Calculated properties

Ge4SSeTe2 (Pm) by GW (G0W0@PBE) => calculated min. direct gap 0.843 eV
ZnMgO2 (No. 156), (0001) biaxial strain, ε∥ = +2.4%, ε⊥ = 0 by HSE06@PBE => calculated min. direct gap 3.307 eV [lab value: ZnMgO2 (alloy, P63mc): band gap 4.5 eV (film)]
SOD-MgO, -3% equibiaxial strain in (001) by PBE0 => calculated min. direct gap 5.055 eV [lab value: unstrained MgO (rock-salt, Fm-3m): band gap 7.8 eV (approximate)]
HfO2 (No. 137), (001) biaxial strain, ε∥ = +1.5%, ε⊥ = 0 by HSE06@PBE => calculated min. direct gap 6.446 eV [lab value: unstrained HfO2 (monoclinic, P21/c): smallest direct gap 5.61 eV (powder, 300 K, diffuse reflectance)]